Compound & Space group & System & Functional & Remark & Result & lab value \\
\hline
Y3RhZn2 & P4/mmm & - & DFT (r2SCAN) & without LO-TO splitting & highest zone-center phonon frequency 188 cm-1 & - \\
NiSn$_2$ & Pnnm & - & DFT (r2SCAN) & - & density of states within about 0.2 eV of the Fermi level 0.397 states/eV per atom & - \\
KNaTeCl$_6$ & P312 & - & r2SCAN+D3(BJ)-ATM & - & highest zone-centre vibration of the computed cell 281.0 cm⁻¹ & - \\
ordered Ga$_{0.4}$Al$_{0.6}$P$_{0.8}$As$_{0.2}$ & Imm2 & (010) in-plane biaxial strain of -1.2% & GFN1-xTB (tight binding) & - & energy relative to the unstrained cell 2.734 meV/atom; mean in-plane stress, positive in tension -1.692 GPa & - \\
MgZr$_2$Si & P4/mmm & fixed MgZr$_2$Ga cell & WC & - & density of states within about 0.2 eV of the Fermi level 0.924 states/eV per atom; mean Fermi velocity 3.472 10⁵ m/s & - \\
Sb$_2$S$_2$Te & R-3m & +1.5% biaxial strain in (0001), no Poisson relaxation & optB86b-vdW & - & energy relative to the unstrained cell 3.948 meV/atom; mean in-plane stress, positive in tension 1.569 GPa & - \\
K$_4$NiSb$_2$S$_8$ & P-1 & - & BEEF-vdW & doubtful & mean electron effective mass 1.73 m_e & - \\
MgAsO$_3$ & R-3 & - & SevenNet-0 (machine-learned potential) & - & volume 11 Å³/atom & - \\
ordered Si$_{0.5}$Ge$_{0.5}$ & Pmma & 1 GPa & DFT (r2SCAN) & - & volume 21 Å³/atom & - \\
NaK2AgO2 & I4/mmm & - & PET-OMat-S (machine-learned potential) & without LO-TO splitting & highest zone-center phonon frequency 542 cm-1 & - \\
YZrSb & P4/nmm & - & optB88-vdW & - & volume 26 Å³/atom & - \\
Pd$_7$Pb & I4/mmm & - & DFT (PBEsol) & - & lowest optical phonon at the zone centre (negative if imaginary) 84.00 cm⁻¹ & - \\
CuInSiS$_4$ & I-4 & (001) in-plane biaxial strain of -1% & DFT (r2SCAN) & - & static dielectric constant 9 & - \\
NiSiGe & Pmn2$_1$ & - & OFR2 & - & volume 14 Å³/atom & - \\
Ba$_2$BiNbO$_6$ & R-3 & (0001) in-plane biaxial strain of -1% & r2SCAN+D3(BJ)-ATM & - & lowest optical phonon at the zone centre (negative if imaginary) -42.76 cm⁻¹; mean electronic relative permittivity 5.455; long-wavelength refractive index (mean over directions) 2.336; birefringence (extraordinary less ordinary index) -0.011 & - \\
Ga$_2$Al$_2$BAs$_5$ & R3m & - & PET-OMat-S (machine-learned potential) & without LO-TO splitting & highest zone-center phonon frequency 617 cm-1 & - \\
Ti$_2$IrSi$_2$ & P4/mbm & - & hybrid DFT (HSE06) & - & calculated band gap 0.0 eV & - \\
ordered Sn$_{0.5}$Ge$_{0.5}$MoO$_4$ & Imm2 & - & DFT (PBEsol) & not the ground state & energy of mixing from SnMoO4 and GeMoO4 in the I41md structure 6.767 meV/atom; Poisson's ratio (Hill average) 0.303; longitudinal speed of sound in a polycrystal 7.452 km/s; transverse speed of sound in a polycrystal 3.960 km/s; elastic Debye temperature 591.4 K & - \\
AgAuSn & R-3m & - & r2SCAN+SOC & - & density of states within about 0.2 eV of the Fermi level 0.290 states/eV per atom & - \\
ordered GeS$_{0.5}$Te$_{0.5}$ & Cm & (001) in-plane biaxial strain of -0.5% & DFT-LDA & - & calculated band gap 0.5 eV & - \\
NiInSn & Ima2 & - & PET-OMat-S (machine-learned potential) & without LO-TO splitting & highest zone-center phonon frequency 181 cm-1 & - \\
KLiPdCl$_6$ & P312 & (11-20) in-plane biaxial strain of -1.6% & DFT (PBEsol) & - & volume 26 Å³/atom & - \\
Li2MgBr3Cl & Amm2 & - & PET-OMat-S (machine-learned potential) & - & transverse speed of sound in a polycrystal 2.050 km/s; elastic Debye temperature 236.8 K & - \\
MnFeAl$_2$ & P4/mmm & (100) in-plane biaxial strain of -1% & hybrid DFT (HSE06) & - & net magnetic moment 1.5 μB/atom & unstrained MnFeAl2 (alloy, Pm-3m): saturation moment per atom = 0.4725 μB (5 K, vibrating sample magnetometry) \\
MgY$_2$Li & P4mm & - & DFT (PBEsol) & - & density of states within about 0.2 eV of the Fermi level 1.215 states/eV per atom; mean Fermi velocity 2.201 10⁵ m/s; shear modulus (Hill average) 17.52 GPa; Young's modulus (Hill average) 44.97 GPa; elastic constant C11 52.09 GPa; elastic constant C12 20.88 GPa & - \\
Nb$_3$MoS$_8$ & R3m & - & GFN1-xTB (tight binding) & doubtful: it relaxed to a cell whose proportions differ from the given one's by over 8% & volume 16 Å³/atom & - \\
gamma-H$_4$NBr & - & +0.75% [100] uniaxial strain & HSE06+D3 & - & volume 11 Å³/atom & unstrained H4NBr (P4/nmm): volume = 11.70 Å³/atom (diffraction) \\
GaBAs$_2$ & P3m1 & (0001) in-plane biaxial strain of +1.2% & HSE03 & - & calculated smallest direct gap 0.602 eV & - \\
L12 NbRu3 & Pm-3m & -2.4% biaxial strain in the (111) plane & PET-OMat-S (machine-learned potential) & without LO-TO splitting & highest zone-center phonon frequency 231 cm-1 & - \\
PbSi$_7$ & P3m1 & - & DFT (r2SCAN) & - & volume 22 Å³/atom & - \\
VNi & P4/mmm & - & rMS-RPBEl & - & volume 12 Å³/atom & - \\
ZrVNb$_2$N$_4$ & P3m1 & - & DFT (r2SCAN) & - & density 7.622 g/cm³; mean distance to the nearest neighbour 2.169 Å; lattice constant a 2.973 Å; lattice constant c 10.93 Å; mean distance from the V site to its 6 nearest neighbours 2.121 Å & - \\